compound & symmetry & theory & result & experimental value \\
\hline
CsCoO2 & P21 & r2SCAN+U & largest site-resolved magnetic moment 2.69 μB; magnetization 0.00 T; energy change from FM to the most stable non-FM ordering -264 meV per magnetic atom & CsCoO2 (Cmce): ordered moment 2.628 μB (for Co, 300 K, neutron powder diffraction) \\
TaNi$_{2}$Te$_{3}$ & P2$_{1}$/m, monoclinic & r2SCAN+rVV10 & volume per atom 23 Å^3/atom & - \\
chromous fluoride & Immm, orthorhombic & r2SCAN+U & formation enthalpy -2.6 eV/atom & CrF2 (P21/c): formation enthalpy -757 kJ/mol (298 K) \\
indium oxide chloride & Pmmn, orthorhombic & r²SCAN & volume per atom 20 Å^3/atom & - \\
molybdenum dinitride & Fd-3m, cubic & r²SCAN & density ρ 2.70 g cm⁻³; cohesive energy per atom 5.17 eV/atom & - \\
ordered Cs$_{0.5}$Rb$_{0.5}$Au & Amm2, orthorhombic & GGA-PBE & volume per atom 40 Å^3/atom & - \\
USi2 & I41/amd & GGA-PBE & largest site-resolved magnetic moment 1.66 μB; magnetization 0.00 T; abs(P(E$_{F}$)) 0.0 %; energy change from FM to the most stable non-FM ordering -79.1 meV per magnetic atom & - \\
CaZnF$_{4}$ & I4$_{1}$/a, tetragonal & DD-r2SCANH with spin-orbit coupling & energy by which the lowest direct gap exceeds the band gap with the DD-r2SCANH functional 0.00 eV & - \\